ZrSi2O6 [C222, No. 21] by PBEsol+U → volume 17.1 Å³/atom
BaSb2Co2O7 [C2, No. 5] by PBE+U → volume 18.5 Å³/atom
Ti5MnSn3 [P63/mcm, No. 193] by DFT (PBE) → volume 18.0 Å³/atom
Mg5SSe3Te [Imm2] by r2SCAN+rVV10 → volume 26.6 Å³/atom
In2GaNAs2 [Imm2, No. 44] by PET-OMat-S (machine-learned potential) → volume 22.4 Å³/atom
TaSiGe2 [P3m1, No. 156] by PET-OMat-S (machine-learned potential) → volume 22.8 Å³/atom
Hf2ZrMoN4 [P4mm, No. 99] by r2SCAN meta-GGA → volume 11.4 Å³/atom
NbLi [Pm-3m, No. 221] by DFT (PBEsol) → volume 14.8 Å³/atom
YCrAl3 [Pnma, No. 62] by DFT (PBE) → volume 19.0 Å³/atom
hcp iron [P63/mmc, No. 194] by DFT (PBEsol) (remark: doubtful) → volume 9.9 Å³/atom; vs lab value: Fe (Im-3m): volume = 11.64 Å³/atom (10 K, diffraction)
ZrNbMo2N4 [P2/m, No. 10], -0.75% biaxial strain in the (001) plane by DFT (PBEsol) → volume 10.4 Å³/atom
MgZnO2 [P-4m2], +0.75% biaxial strain in the (001) plane by r2SCAN meta-GGA → volume 11.8 Å³/atom
Si3C [R3m], -3% uniaxial strain along [0001] by DFT (PBE) → volume 14.7 Å³/atom
SnSiO4 [Cmmm], -1.6% uniaxial strain along [100] by CHGNet 0.3.0 (machine-learned potential) → volume 10.1 Å³/atom
Ti2Ru4PtAl3 [R3m, No. 160], -1.5% uniaxial strain along [0001] by PET-OMat-S (machine-learned potential) → volume 14.0 Å³/atom
ZrMoO5 [Pm, No. 6], +2% biaxial strain in the (010) plane by DFT (PBEsol) → volume 14.0 Å³/atom
Ge3Si3N8 [Pm, No. 6], -1% biaxial strain in the (100) plane by DFT (PBEsol) → volume 11.2 Å³/atom
ZrSnS3Se [P3m1] by PET-OMat-S+D3(BJ) (machine-learned potential) → volume 23.0 Å³/atom
InGa5As5Sb [P3m1], +1.2% biaxial strain in the (0001) plane by DFT-LDA → volume 24.4 Å³/atom
NaSn3 [Pm-3m] by r2SCAN meta-GGA → volume 26.0 Å³/atom
MgZn4O5 [R3m, No. 160], -1% biaxial strain in the (10-10) plane by DFT (PBEsol) → volume 11.7 Å³/atom
TaSbO5 [Pmma, No. 51], at 8 GPa by DFT-LDA → volume 13.2 Å³/atom
Al3GaN4 [P3m1, No. 156] by DFT (PBEsol) → volume 10.7 Å³/atom
1T-platinum diselenide [P-3m1, No. 164] by vdW-DF-C09 → volume 20.5 Å³/atom; vs lab value: volume = 20.18 Å³/atom (diffraction)
CrTaO4 [I41md], +1% biaxial strain in the (001) plane by DFT (PBEsol) → volume 10.9 Å³/atom
silver orthophosphate [C2/c, No. 15], -2% biaxial strain in the (010) plane by PET-OMat-S (machine-learned potential) → volume 14.2 Å³/atom; vs lab value: unstrained Ag3PO4 (P-43n): volume = 13.68 Å³/atom (diffraction)
gallium phosphide by rSCAN → volume 20.5 Å³/atom; vs lab value: volume = 20.24 Å³/atom (diffraction)
PZT 50/50 [I4mm, No. 107] by DFT (PBE) → volume 14.6 Å³/atom
NiTi [P21/m, No. 11] by MEAM (force field) (remark: doubtful: it relaxed to a cell whose proportions differ from the given one's by over 8%) → volume 14.0 Å³/atom; vs lab value: volume = 13.73 Å³/atom (diffraction)
InB2N3 [Fmm2] by rev-vdW-DF2 → volume 11.0 Å³/atom
L12 PdAu3 by DFT (PBEsol) → volume 16.3 Å³/atom
Li4CaN2 [I41/amd, No. 141], -1.2% biaxial strain in the (001) plane by SevenNet-l3i5 (machine-learned potential) → volume 12.8 Å³/atom